Calculated properties

cubic perovskite BaSnO3 | r2SCAN+D3 | elastic constant C33: 302 GPa | elastic constant C44: 106 GPa | elastic constant C66: 106 GPa
vuorelainenite (MnV2O4) | rVV10 | elastic constant C33: 198 GPa | elastic constant C44: 41.2 GPa | elastic constant C66: 41.2 GPa
NiSO4·H2O in C2/c, #15 | DFT (PBE) | elastic constant C33: 89.4 GPa | elastic constant C44: 33.2 GPa | elastic constant C66: 32.0 GPa
half-Heusler HfCoSb in F-43m, #216 | r2SCAN+D3 | elastic constant C33: 312 GPa | elastic constant C44: 83.4 GPa | elastic constant C66: 83.4 GPa
rutile ZnF2 in P42/mnm | r2SCAN+D3 | elastic constant C33: 208 GPa | elastic constant C44: 38.4 GPa | elastic constant C66: 88.3 GPa; vs experiment: C33 192.2 GPa, C44 39.5 GPa, C66 80.7 GPa
rock salt BaSe | PBE0 | elastic constant C33: 85.9 GPa | elastic constant C44: 16.7 GPa | elastic constant C66: 16.7 GPa
YB6 in Pm-3m, #221 | PBE+D3 | elastic constant C33: 478 GPa | elastic constant C44: 34.4 GPa | elastic constant C66: 34.4 GPa
pyrite-type NiS2 in Pa-3, #205 | PBE+U | elastic constant C33: 141 GPa | elastic constant C44: 55.6 GPa | elastic constant C66: 55.6 GPa
GdPdBi in F-43m | PBE0 | elastic constant C33: 139 GPa | elastic constant C44: 44.2 GPa | elastic constant C66: 44.2 GPa
PrAlO3 in R-3c | revPBE | elastic constant C33: 364 GPa | elastic constant C44: 107 GPa | elastic constant C66: 111 GPa
2H-MoSe2 in P63/mmc | DFT (PBE) | elastic constant C33: 1.7 GPa | elastic constant C44: 0.8 GPa | elastic constant C66: 55.7 GPa; vs experiment: C33 54.9 GPa (femtosecond pump-probe), C44 18.8 GPa (single crystal, micro-Brillouin light scattering), C66 71 GPa (single crystal, micro-Brillouin light scattering)
dhcp La in P63/mmc | PBE0 | elastic constant C33: 49.9 GPa | elastic constant C44: 12.8 GPa | elastic constant C66: 15.3 GPa
pyrite-type MnS2 | revPBE | elastic constant C33: 93.0 GPa | elastic constant C44: 33.0 GPa | elastic constant C66: 33.0 GPa
B1 LiH | DFT-LDA | elastic constant C33: 102 GPa | elastic constant C44: 51.6 GPa | elastic constant C66: 51.6 GPa; vs experiment: C44 46.2 GPa (NaCl type, single crystal, 298 K, 7Li isotope, ultrasonic)
sursassite Mn2Al3Si3O11(OH)3 | r2SCAN meta-GGA | elastic constant C33: 282 GPa | elastic constant C44: 65.4 GPa | elastic constant C66: 92.9 GPa
Bi2Ge3O9 in P6_3/m, #176 | HSE06+D3, on the crystal relaxed again in that | elastic constant C33: 81.1 GPa | elastic constant C44: 31.5 GPa | elastic constant C66: 48.8 GPa